First-principles data

Th$_{4}$PS$_{3}$ (Pm$\bar{3}$m) was studied in the RPA on the volume (on r2SCAN's orbitals), where its RPA atomic volume equals 23.32 Å3/atom.

Within r²SCAN, AlIn$_{3}$P$_{4}$ (P$\bar{4}$3m) is found to have an E$_{f}$ of -0.46 eV atom⁻¹.

Within G0W0@HSE06, V$_{2}$HfO$_{6}$ (C2/m) is found to have a smallest same-spin direct gap from G0W0 on top of HSE06 of 3.45 eV, an exchange splitting of the conduction band minimum from G0W0 on top of HSE06 of 0.00 eV, a G₀W₀(HSE06) fundamental gap of 3.40 eV and an energy separation between spin-up and spin-down valence band maxima from one-shot GW on HSE06 of 0.00 eV.

Within PBEsol, TiGeSi (Fdd2) is found to have an atomic volume of 14.6 Å3/atom.

Within r²SCAN, the Ni$_{2}$Fe$_{5}$(110) surface (I4/mmm) is found to have an E$_{vac}$ − E$_{F}$ of 4.84 eV.

Within r2SCAN+rVV10, CoZrGe (Pnma) is found to have a calculated density of 7.97 g/cc, an energy above the lowest-energy combination of other phases of -53 meV per atom, a cohesion energy of 5.70 eV atom⁻¹ and a total density of states (TDOS) at E$_{F}$ of 0.64 per eV per atom.

Within r²SCAN, Ti3Ta2C4 (P-3m1) is found to have a net magnetic moment μ of 0.00 Bohr magnetons per atom.

Cr$_{3}$Sr$_{4}$O$_{9}$ (C2) was studied in r2SCAN+U, where its calculated energy gap equals 1.05 eV.

Within r²SCAN, Nb7Ru6B8 (P6/m) is found to have a bulk modulus K of 291 GPa.

Within HSE06, K2CoPt2S4 (C2/m) is found to have an E$_{f}$ of -0.87 eV atom⁻¹.

Within r2SCAN+rVV10, In$_{2}$PbO$_{5}$ (Cmcm) is found to have an E$_{f}$ of -1.51 eV atom⁻¹.

Rb$_{2}$B$_{12}$H$_{12}$ (Fm$\bar{3}$) was studied in r²SCAN, where its atomic volume equals 12.3 Å3/atom. Measurements on it find a volume of 12.28 Å³/atom (diffraction).